Simulation summary

Crystal & Symmetry & System & experiment & Method & Remark & Result \\
\hline
BiAcK$_{2}$S$_{4}$ & P2/m & - & - & DFT-PBEsol & - & volume 28.4 Å³/atom \\
ordered Sn$_{0.4}$Si$_{0.2}$Ge$_{0.4}$ & R3m & - & - & DFT-HSE06 & doubtful: it includes the strain energy of another functional's geometry & ΔE$_{f}$ 0.12 eV per atom \\
SnCd$_{2}$SSe$_{2}$ & P-3m1 & - & - & PET-MAD-S 1.6 (machine-learned potential) & - & lowest Γ-point phonon frequency excluding acoustic modes (imaginary reported as negative) 58.04 1/cm \\
3R-copper aluminum oxide & - & under uniaxial strain of +2% in the [0001] direction, other dimensions fixed & unstrained CuAlO2 (delafossite 3R, R-3m): hole mass = 0.9 m_e (single crystal, in the basal plane, 300 K, ARPES) & DFT-HSE06 & doubtful: two programs disagree under PBEsol & harmonic mean of the directional hole effective masses 2.796 m0 \\
β-Y2NCl3 & C2/m & +2.4% uniaxial strain along [010] & unstrained Y2NCl3 (C2/m): volume = 21.86 Å³/atom (diffraction) & DFT-r2SCAN & - & volume 23.1 Å³/atom \\
ordered Ru$_{2}$Si$_{0.5}$Ge$_{0.5}$ & Pmc2$_{1}$ & - & - & MACE-MPA-0 (machine-learned potential) & - & ΔE$_{f}$ -0.24 eV per atom \\
chalcostibite copper antimony disulfide & Pnma & ε_[010] = -3.6%, uniaxial & unstrained CuSbS2 (Pnma): volume = 20.69 Å³/atom (diffraction) & DFT-PBEsol & - & volume 19.7 Å³/atom \\
PtSn$_{2}$S$_{6}$ & C2/m & - & - & PET-OMat-S+D3(BJ) (machine-learned potential) & - & lowest Γ-point phonon frequency excluding acoustic modes (imaginary reported as negative) 69.38 1/cm \\